Compound	Symmetry	Case	Method	Remark	Result	experiment
LaRuGe	No. 129	compare: mixture	DFT (PBEsol)	-	volume in PBEsol 21.40 Å³ per atom; formation energy in PBEsol -0.690 eV per atom	-
Zr3AlC2 MAX phase	P63/mmc	compare: mixture	DFT (PBEsol)	-	volume in PBEsol 15.63 Å³ per atom; formation energy in PBEsol -0.803 eV per atom	-
WSi	No. 129	compare: mixture	DFT (PBEsol)	-	volume in PBEsol 13.90 Å³ per atom; formation energy in PBEsol -0.339 eV per atom	-
FeCo4	No. 87	compare: elements	DFT (PBEsol)	-	volume in PBEsol 10.74 Å³ per atom; formation energy in PBEsol 0.063 eV per atom; largest moment on an atom in PBEsol 2.62 μB	-
HfAu2	No. 139	compare: elements	DFT (PBEsol)	-	volume in PBEsol 17.96 Å³ per atom; formation energy in PBEsol -0.611 eV per atom; largest moment on an atom in PBEsol 0.00 μB	-
Ta3Cr3N	No. 227	compare: mixture	DFT (PBEsol)	-	volume in PBEsol 13.00 Å³ per atom; formation energy in PBEsol -0.514 eV per atom; largest moment on an atom in PBEsol 0.00 μB	-
LaCu2In	No. 225	compare: mixture	DFT (PBEsol)	-	volume in PBEsol 19.42 Å³ per atom; formation energy in PBEsol -0.263 eV per atom	volume 20.14 Å³/atom (diffraction)
AuCu3-type NdPt3	-	compare: structure	DFT (PBEsol)	4f levels left out	volume in PBEsol 17.70 Å³ per atom; formation energy in PBEsol -0.814 eV per atom	volume 16.72 Å³/atom (diffraction)
Y4Ge3	I-43d	compare: mixture	DFT (PBEsol)	-	volume in PBEsol 23.85 Å³ per atom; formation energy in PBEsol -0.942 eV per atom	-
ZrNi4As2	No. 136	compare: elements	DFT (PBEsol)	-	volume in PBEsol 12.95 Å³ per atom; formation energy in PBEsol -0.615 eV per atom; largest moment on an atom in PBEsol 0.00 μB	-
Sr3Ca2Bi3	No. 193	compare: mixture	DFT (PBEsol)	-	volume in PBEsol 34.56 Å³ per atom; formation energy in PBEsol -0.911 eV per atom; largest moment on an atom in PBEsol 0.06 μB	-
Sc2Ni2In	No. 127	compare: mixture	DFT (PBEsol)	-	volume in PBEsol 16.48 Å³ per atom; formation energy in PBEsol -0.550 eV per atom	-